{"compound": "Cu4Hg2SiGeS4Se4", "space_group": "P1", "system": "under biaxial strain of -0.8% in the (010) plane", "method": "HSE06", "volume [Å³ per atom]": 21.2}
{"compound": "NbCoCu4", "space_group": "F-43m", "system": "under biaxial strain of +3% in the (001) plane", "method": "PBEsol", "volume [Å³ per atom]": 12.5}
{"compound": "ZnWSe4", "space_group": "P2/c", "method": "PBEsol", "volume [Å³ per atom]": 21.9}
{"compound": "ordered Ga0.6Al0.4As", "space_group": "I-4m2", "system": "under biaxial strain of +2% in the (001) plane", "method": "r²SCAN", "volume [Å³ per atom]": 23.3}
{"compound": "C6H18Si2Po", "space_group": "C2/c", "method": "r2SCAN+rVV10", "volume [Å³ per atom]": 10.9}
{"compound": "Mg3HfTi2Ni6", "space_group": "Cmmm", "method": "MACE-MPA-0 (machine-learned potential)", "volume [Å³ per atom]": 14.9}
{"compound": "KGaSiS4", "space_group": "I-4", "method": "r²SCAN", "volume [Å³ per atom]": 24.9}
{"compound": "Mg3HgTeSe3", "space_group": "Imm2", "method": "r²SCAN", "volume [Å³ per atom]": 28.7}
{"compound": "WMo3S6Se2", "space_group": "Imm2", "system": "at p = 0.5 GPa", "method": "GFN1-xTB (tight binding)", "remark": "doubtful: it relaxed to a cell whose proportions differ from the given one's by over 8%", "volume [Å³ per atom]": 17.8}
{"compound": "GdLa3O", "space_group": "P4/mmm", "method": "MACE-MPA-0 (machine-learned potential)", "volume [Å³ per atom]": 27.7}
{"compound": "MgGeP2", "space_group": "P-4m2", "method": "PBEsol", "volume [Å³ per atom]": 21.8}
{"compound": "gamma′-Ni3Al", "system": "under biaxial strain of +2% in the (001) plane", "method": "PET-OMat-S (machine-learned potential)", "volume [Å³ per atom]": 11.4}
{"compound": "Pd7Tl", "space_group": "Fm-3m", "method": "HSE06", "volume [Å³ per atom]": 15.7}
{"compound": "anti-La2O3-type Mg3N2", "method": "PET-OMAD-S (machine-learned potential)", "volume [Å³ per atom]": 11.5}
{"compound": "C2H6Cl5SeTa", "space_group": "Cmc2_1", "system": "at p = 0.5 GPa", "method": "r2SCAN+D3(BJ)", "volume [Å³ per atom]": 16.5}
{"compound": "C14H6Mn2O6", "space_group": "P-1", "expt.": "volume 12.14 Å³/atom (150 K, diffraction)", "method": "r2SCAN+D3(BJ)", "volume [Å³ per atom]": 11.6}